{"formula": "Ba2InTe4", "sg": "P21/m", "case": "+3% biaxial strain in the (001) plane, other dimensions held", "xc": "PET-OMAD-S (machine-learned potential)", "strain energy per atom [meV/atom]": 11.86, "half-trace of the in-plane stress tensor (compression negative) [GPa]": 1.622}
{"formula": "PtAgCu2Al6", "sg": "P3m1", "xc": "PET-OMat-S (machine-learned potential)", "remark": "without LO-TO splitting", "highest optical phonon frequency at Γ [cm-1]": 346}
{"formula": "BaErP2O8", "sg": "P-3m1, trigonal", "xc": "DFT-r2SCAN", "ΔEf [eV/atom]": -2.99}
{"formula": "WCr2PtC", "sg": "P4/mmm, tetragonal", "xc": "HISS", "volume per atom [Å3/atom]": 12.9}
{"formula": "Ba2In2O5", "sg": "Ima2", "case": "+2% uniaxial strain along [010]", "xc": "DFT-PBEsol", "strain energy per atom [meV/atom]": 1.852, "σ (uniaxial, tension positive) [GPa]": 1.905}
{"formula": "4H-SiC", "sg": "P63mc", "case": "+3% shear strain between [1-100] and [11-20]", "xc": "DFT-PBEsol", "electron band mass [m_e]": 0.34, "experiment": "unstrained SiC (4H, P63mc): electron mass 0.36 m_e (conductivity)"}
{"formula": "Sc2CoGa", "sg": "P4/mmm, tetragonal", "xc": "r2SCAN+rVV10", "DOS within ~0.2 eV of EF [states/eV per atom]": 0.455, "average electron speed at the Fermi level [10⁵ m/s]": 4.445, "spin polarization near EF [%]": 16.53, "largest atomic spin magnetic moment [μB]": 1.459}
{"formula": "ZrSi5C6", "sg": "P-4m2, tetragonal", "xc": "PET-MAD-S 1.6 (machine-learned potential)", "remark": "doubtful: the cell is unstable against strain in DFT", "C44 [GPa]": 88.97, "isotropic Poisson ratio (VRH)": 0.265, "longitudinal sound velocity vl (polycrystalline) [km/s]": 9.544, "transverse elastic wave velocity in the polycrystal [km/s]": 5.396, "θD^el [K]": 797.4}
{"formula": "Cr2AlC MAX phase", "sg": "P6_3/mmc, hexagonal", "xc": "DFT-PBEsol", "DOS within ~0.2 eV of EF [states/eV per atom]": 0.811, "Voigt–Reuss–Hill shear modulus [GPa]": 147.5, "E_VRH [GPa]": 356.3, "C11 [GPa]": 397.4, "C12 [GPa]": 90.49, "C13 [GPa]": 117.0, "experiment": "shear modulus 116 GPa (sample of density 5.1 g/cm3), Young's modulus 278 GPa (polycrystal, 298 K, hot-pressed at 1400 C for 1 h)"}
{"formula": "TiNbPt3Al3", "sg": "Pmm2, orthorhombic", "xc": "SCAN", "theoretical Eg [eV]": 0.00}
{"formula": "TaRh2Al", "sg": "P4/mmm, tetragonal", "xc": "DFT-HSE06", "DOS within ~0.2 eV of EF [states/eV per atom]": 0.369, "average electron speed at the Fermi level [10⁵ m/s]": 7.909, "Voigt–Reuss–Hill shear modulus [GPa]": 119.0, "E_VRH [GPa]": 307.1, "C11 [GPa]": 415.8, "C12 [GPa]": 144.6}
{"formula": "FeCoB2", "sg": "Pmc2_1, orthorhombic", "xc": "mBEEF", "theoretical Eg [eV]": 0.00}
{"formula": "Ag2CdZn3Ga2S8", "sg": "P1, triclinic", "xc": "DFT-HSE06", "theoretical direct band gap [eV]": 2.667}
{"formula": "Ba4NiBiO8", "sg": "Cmmm, orthorhombic", "case": "+4.5% [001] uniaxial strain, lateral dimensions fixed", "xc": "MACE-MPA-0 (machine-learned potential)", "strain energy per atom [meV/atom]": 11.52, "σ (uniaxial, tension positive) [GPa]": 4.489}
{"formula": "TiFe3Al2", "sg": "P4/mmm", "xc": "EAM (force field)", "remark": "without LO-TO splitting", "highest optical phonon frequency at Γ [cm-1]": 268}
{"formula": "La3CuPbSe7", "sg": "P63", "xc": "AM05", "theoretical Eg [eV]": 0.44}
{"formula": "InS", "sg": "Pnnm", "case": "+1.5% uniaxial strain along [100]", "xc": "PBEsol+D3", "theoretical Eg [eV]": 1.68, "experiment": "unstrained InS (Pnnm): band gap 1.9 eV (single crystal, 300 K, optical measurements)"}
{"formula": "Cu3TlS6", "sg": "Cmmm, orthorhombic", "xc": "MS-B86bl", "remark": "doubtful: it relaxed to a cell whose proportions differ from the given one's by over 8%", "theoretical Eg [eV]": 0.00}
{"formula": "A15 Nb3Si", "sg": "Pm-3n", "case": "+2.4% uniaxial strain along [001]", "xc": "PET-OMat-S (machine-learned potential)", "strain energy per atom [meV/atom]": 3.452, "σ (uniaxial, tension positive) [GPa]": 3.096}
{"formula": "Cs3NbSe2Te2", "sg": "Fmm2, orthorhombic", "xc": "PBEsol+D3(BJ)", "theoretical Eg [eV]": 1.59}
{"formula": "Cr3Pd7", "sg": "C2/m, monoclinic", "case": "ferromagnetic (010) sheets with alternating magnetization", "xc": "DFT-r2SCAN", "volume per atom [Å3/atom]": 14.8}
{"formula": "Rb2Al2As2O", "sg": "C2/m, monoclinic", "xc": "LAK", "electron band mass [m_e]": 0.37}
{"formula": "CaVCrB6", "sg": "Imm2", "case": "+0.8% biaxial strain in the (001) plane", "xc": "HSE12s", "DOS within ~0.2 eV of EF [states/eV per atom]": 0.305, "strain energy per atom [meV/atom]": 1.740, "half-trace of the in-plane stress tensor (compression negative) [GPa]": 3.694}
{"formula": "Sc3Pd2Ga4", "sg": "P-6, hexagonal", "xc": "AM05", "ΔEf [eV/atom]": -0.82}